Q: What does LDA give for a (101)-oriented surface of rutile germanium dioxide (No. 136) (4.8 Å thick)?
A: The electron affinity χ is 5.7 eV.

Task: estimate the HSE06@PBE result for an isolated sheet of ordered InSe0.5S0.5 (No. 11) (number of layers: 2).
Answer: electron affinity χ 3.6 eV

Task: estimate the r²SCAN result for the (11-20) surface of AlBN2 (P3m1) (5.7 Å film).
Answer: electron affinity χ 2.4 eV

Task: estimate the rev-vdW-DF2 result for an isolated sheet of Sn1 Te2 Zn1 (No. 160) (number of layers: 2) (remark: doubtful).
Answer: electron affinity χ 4.0 eV

Q: What does r²SCAN give for a (11-20)-oriented surface of Pb3 S1 Se1 Te1 (No. 156) (6.5 Å thick)?
A: The electron affinity χ is 3.9 eV.

Q: What does PBE+D3(BJ) give for a sheet of Mo2S3Se (Cm) (2 layers) (remark: doubtful)?
A: The electron affinity χ is 4.7 eV.

Task: estimate the GGA-PBEsol result for a (11-20)-oriented surface of In1 O4 Sc1 Zn1 (No. 160) (3.4 Å thick).
Answer: electron affinity χ 3.6 eV

Q: What does GGA-PBE give for a (11-20)-oriented surface of ordered Mg0.5Cd0.5S0.5Se0.5 (No. 156) (6.3 Å thick)?
A: The electron affinity χ is 3.7 eV.

Task: estimate the GGA-PBE result for a (0001)-oriented surface of alpha-quartz silica (7.3 Å thick).
Answer: electron affinity χ 4.8 eV
As measured, SiO2 (phase not stated) has an electron affinity of 0.9 eV.

Task: estimate the LDA result for an isolated sheet of 3R-molybdenum disulfide (number of layers: 2) (remark: doubtful).
Answer: electron affinity χ 4.5 eV
When MoS2 (P63/mmc) is measured, the electron affinity is 4 eV.

Q: What does optB88-vdW give for a (10-11) slab of lithium niobate (≈9 Å thick, O → Se substitution at the outermost O sites)?
A: The electron affinity χ is 4.7 eV.

Task: estimate the GGA-PBE result for a (10-10)-oriented surface of R8 germanium (No. 148) (H-terminated 6.5 Å slab).
Answer: electron affinity χ 4.0 eV

Task: estimate the GGA-PBE result for the (100) surface of Si3C2Ge (C2) (15.2 Å film).
Answer: electron affinity χ 4.7 eV

Task: estimate the GGA-PBEsol result for a (100)-oriented surface of Cu1 Li1 O2 (No. 12) (10.0 Å thick).
Answer: electron affinity χ 5.8 eV

Q: What does PBE+D3 give for a (110)-oriented surface of aluminum arsenide (10.0 Å thick)?
A: The electron affinity χ is 4.6 eV.
Measurements on AlAs (zincblende, F-43m) find an electron affinity of 3.5 eV (298 K).

Task: estimate the revPBE+D3(BJ) result for a (110) film of Ca2SrPBi (about 9 Å thick (on the ordered crystal's own axes)).
Answer: electron affinity χ 3.3 eV

Q: What does GGA-PBE give for the (110) surface of chalcopyrite MgSiN2 (I-42d) (9.8 Å film)?
A: The electron affinity χ is 2.7 eV.

Task: estimate the PBE0@PBE result for the (010) surface of SnSiO4 (Cmmm) (13.0 Å film).
Answer: electron affinity χ 5.2 eV

Task: estimate the GGA-PBEsol result for a (11-20)-oriented surface of ordered Cd0.5Hg0.5S0.5Se0.5 (No. 160) (4.2 Å thick).
Answer: electron affinity χ 4.1 eV

Task: estimate the GGA-PBE result for the (110) surface of AlN (F-43m) (7.7 Å film).
Answer: electron affinity χ 3.2 eV
When AlN (wurtzite, P63mc) is measured, the electron affinity is 1.9 eV (298 K).

Task: estimate the GGA-PBE result for the (110) surface of ZrSiO4 (I41/amd) (7.1 Å film).
Answer: electron affinity χ 3.6 eV

Q: What does PBE+D3 give for a sheet of CdGeCl6 (R3) (2 layers) (remark: doubtful)?
A: The electron affinity χ is 5.2 eV.

Q: What does GGA-PBEsol give for the (010) surface of Ge2N2O (Cmc21) (11.6 Å film)?
A: The electron affinity χ is 4.8 eV.

Q: What does GGA-PBE give for a (10-10)-oriented surface of Al3 As2 Ga3 P1 Sb3 (No. 157) (12.5 Å thick)?
A: The electron affinity χ is 4.1 eV.

Q: What does vdW-DF-cx give for a (010)-oriented surface of tantalum pentoxide (No. 65) (13.1 Å thick)?
A: The electron affinity χ is 4.7 eV.
Measurements on Ta2O5 (phase not stated) find an electron affinity of 3.3 eV.

Task: estimate the r²SCAN result for an isolated sheet of Br1 P1 W1 (remark: doubtful).
Answer: electron affinity χ 2.8 eV

Q: What does PBE+D3(BJ) give for the (110) surface of InN (F-43m) (8.8 Å film)?
A: The electron affinity χ is 4.7 eV.
Experiment gives InN (P63mc) an electron affinity of 5.8 eV (approximate value).

Task: estimate the LDA result for an isolated sheet of boron nitride (No. 42) (layer number N = 1).
Answer: electron affinity χ 1.6 eV
Experiment gives BN (cubic, F-43m) an electron affinity of -0.3 eV.

Q: What does LDA give for a (110)-oriented surface of B1 calcium telluride (8.9 Å thick)?
A: The electron affinity χ is 3.2 eV.
Experiment gives CaTe (Fm-3m) an electron affinity of 3.53 eV (temperature dependence of conductivity and thermionic emission).

Q: What does WC give for a (110) film of CuCl (about 9 Å thick, with I for the outermost Cl)?
A: The electron affinity χ is 3.6 eV.

Task: estimate the GGA-PBE result for an isolated sheet of Al1 B1 P2.
Answer: electron affinity χ 3.5 eV

Task: estimate the revPBE+D3(BJ) result for the (110) surface of zinc-blende CdTe (F-43m) (11.7 Å film).
Answer: electron affinity χ 3.9 eV
Experimentally, CdTe (zinc blende, F-43m) has an electron affinity of 4.28 eV (300 K).